Simulation summary

Task: estimate the HSE06@PBE result for GeSiO4 (Cmmm).
Answer: computed smallest direct gap 4.626 eV

Task: estimate the DFT (LDA) result for K₂TiMoS₆ (P4/mmm) (P = 6 GPa).
Answer: volume 19.3 Å³ per atom

Q: What does PET-OMat-S (machine-learned potential) give for AgBiS₂ (I4₁/amd)?
A: The energy relative to the R-3m structure is 33.90 meV/atom.

Q: What does DFT-PBE give for cubic CaRuO3 (Pm-3m)?
A: The volume is 12.1 Å³ per atom.
As measured, CaRuO3 (Pnma) has a volume of 11.29 Å³/atom (diffraction).

Q: What does DFT-HSE06 give for Ba₂SrTi₃O₉ (Pmm2)?
A: The computed band gap is 3.32 eV.

Task: estimate the DFT-r2SCAN result for pyrite-type CuS₂ (ε_[111] = -2%, uniaxial).
Answer: lattice constant a 5.766 Å, density 4.425 g/cm³, mean distance to the nearest neighbour 2.152 Å, shortest distance from Cu to its first shell of neighbours 2.433 Å, longest distance from Cu to its first shell of neighbours 2.457 Å and mean transverse strain 0.536 %
Measurements on unstrained CuS2 (pyrite type, Pa-3) find a density of 4.24 g/cm³. Measurements on unstrained CuS2 (pyrite, Pa-3) find a = 5.79 Å.

Task: estimate the SCAN result for H₂MnFeO₄ (Pmc2₁) (P = 2 GPa).
Answer: computed band gap 0.00 eV

Q: What does HSE06@PBE give for GeSi₂O₆ (C222) (ε_biax = -0.5% in the (001) plane)?
A: The computed smallest direct gap is 6.758 eV.

Task: estimate the DFT-PBEsol result for a two-dimensional (2D) nanosheet of Mo₂SeS₃ (+2.4% uniaxial strain along the shortest lattice vector, other dimensions fixed).
Answer: mean distance to the nearest neighbour 2.408 Å, height between the outermost atoms 3.246 Å, shortest distance from Mo to its first shell of neighbours 2.381 Å and longest distance from Mo to its first shell of neighbours 2.526 Å

Q: What does CHGNet 0.3.0 (machine-learned potential) give for cubic InP (F4̄3m)?
A: The volume is 26.4 Å³ per atom.
As measured, it has a volume of 25.27 Å³/atom (diffraction).

Task: estimate the DFT-PBEsol result for ScLuSi₂O₇ (C2).
Answer: volume 12.0 Å³ per atom

Task: estimate the DFT-HSE06 result for GaAlAsSb (P3m1) (+2% (0001) biaxial strain, out-of-plane dimension fixed).
Answer: computed band gap 0.90 eV

Task: estimate the DFT-PBEsol result for MoWO₆ (Amm2) (ε_biax = +1.6% in the (001) plane) (remark: doubtful).
Answer: computed smallest direct gap 1.263 eV

Q: What does DFT-PBEsol give for TaNbC₂ (P4/mmm)?
A: The volume is 11.0 Å³ per atom.

Task: estimate the DFT-r2SCAN result for FeNi (R3̄m).
Answer: magnetic moment 1.71 μB per atom
When FeNi (alloy, Fm-3m) is measured, the saturation moment per atom is 1.64 μB (magnetic induction).

Task: estimate the DFT-PBEsol result for PdNi₆Cu₂Sn₃ (P3̄m1) (-4.5% (0001) biaxial strain, out-of-plane dimension fixed).
Answer: mean distance to the nearest neighbour 2.443 Å, shortest distance from Cu to its first shell of neighbours 2.432 Å and longest distance from Cu to its first shell of neighbours 2.575 Å

Task: estimate the DFT (LDA) result for ScAl₃O₆ (R3).
Answer: computed band gap 5.07 eV

Task: estimate the DFT-PBE result for Ba2TiPbO6 (Amm2) (+1.2% biaxial strain in the (100) plane).
Answer: electron effective mass 0.70 electron masses

Task: estimate the MACE-MPA-0 (machine-learned potential) result for HfWN2 (P-6m2).
Answer: volume 10.8 Å³ per atom

Task: estimate the DFT-PBE result for TaZn₂ (Fd3̄m) (ε = +1% along [111], all other strain components zero).
Answer: mean distance to the nearest neighbour 2.657 Å, shortest distance from Zn to its first shell of neighbours 2.510 Å and longest distance from Zn to its first shell of neighbours 2.526 Å

Task: estimate the PET-OMAD-S (machine-learned potential) result for hcp Mg (P63/mmc) (+2% biaxial strain in the (0001) plane).
Answer: lowest optical phonon at the zone centre (negative if imaginary) 129.4 cm⁻¹

Task: estimate the DFT-r2SCAN result for monoclinic HfO₂ (ε_biax = -0.75% in the (001) plane).
Answer: mean in-plane stress, positive in tension -3.403 GPa

Task: estimate the DFT-PBEsol result for HfZrTi2N4 (Cmmm) (+4.5% biaxial strain in the (001) plane).
Answer: density of states within about 0.2 eV of the Fermi level 0.462 states/eV per atom

Task: estimate the DFT-PBE result for calcite LuBO₃ (R3̄c) (in the unit cell of InBO₃).
Answer: mean distance to the nearest neighbour 1.542 Å and mean distance from the Lu site to its 6 nearest neighbours 2.206 Å